Computed values

At the PBE level, Co4SiGe [P-6m2, hexagonal] shows a cell volume per atom of 11.1 Å^3/atom.
According to SevenNet-l3i5 (machine-learned potential), PbHfS3 [Pnma] (-1.5% uniaxial strain along [010]) has a cell volume per atom of 24.6 Å^3/atom. Experimentally, unstrained PbHfS3 (Pnma) has a volume of 23.40 Å³/atom (diffraction).